DFT results

We ran r2SCAN on TiMn (Pm-3m) and found that its bulk modulus is 85 GPa.

We ran r2SCANh on PbO (P4/nmm) and found that its computed minimum direct energy gap is 3.07 eV and its volumetric mass density is 8.74 g/cc. Measurements on it find a smallest direct gap of 2.84 eV (300 K, optical absorption) and a density of 9.14 g/cm³ (litharge, printed as specific gravity).

When a pyrite-type OsS2(210) slab (Pa-3) is calculated with r2SCAN, the surface energy σ is 1.8 J/m^2.

We ran PBEsol+DMFT at 600 K with a fixed double counting, paramagnetic on Ca2NiGe2 (C2/m) and found that its gap in the paramagnetic DMFT spectral function is 0.0 eV, its DFT+DMFT mass enhancement factor is 1.12, its DMFT Sommerfeld coefficient per mole of formula units is 6.3 mJ/(mol K²), its largest equal-time local moment along one axis in DMFT is 0.97 μB and its largest screened local moment along one axis from paramagnetic DMFT is 0.06 μB.

We ran r2SCAN on YBiO4 (P2/c) and found that its computed minimum direct energy gap is 1.22 eV.

We ran r2SCAN on CaCuBi (F-43m) and found that its volumetric mass density is 7.09 g/cc, its formation energy ΔEcp relative to the most competing phases is 64 meV/atom, its E_coh is 3.32 eV atom⁻¹ and its DOS at EF is 0.02 per eV per atom.

We ran HSE06 on orthorhombic InVO4 and found that its computed energy band gap is 4.7 eV.

We ran the RPA on the spins' coupling (on r2SCAN+U's orbitals) on Ba2Ag2VF12 (P-1) and found that its FM stabilisation energy in the random-phase approximation (RPA) is -10 meV per magnetic atom and its superexchange interaction via one bridging anion in the random-phase approximation is -7.8 meV.

When β-V2O5 is calculated with r2SCAN+rVV10, the atomic volume is 11 A^3/atom. In experiments on V2O5 (Pmmn), the volume is 12.65 Å³/atom (diffraction).

We ran r2SCANh on BaPd3P2 (C2/m) and found that its atomic volume is 18 A^3/atom.

When RaAlSi5O2N7 (P1) is calculated with r2SCAN, the atomic volume is 12 A^3/atom.

We ran HSE06 on CoAl2O4 (Fd-3m) and found that its computed minimum direct energy gap is 5.20 eV, its volumetric mass density is 4.43 g/cc and its formation energy ΔEcp relative to the most competing phases is -60 meV/atom. When it is measured, the density is 4370 kg/m³, or 4.37 g/cm³ (291 K). When CoAl2O4 (Fd-3m) is measured, the band gap is 3.9 eV (powder, nanostructure, diffuse reflectance).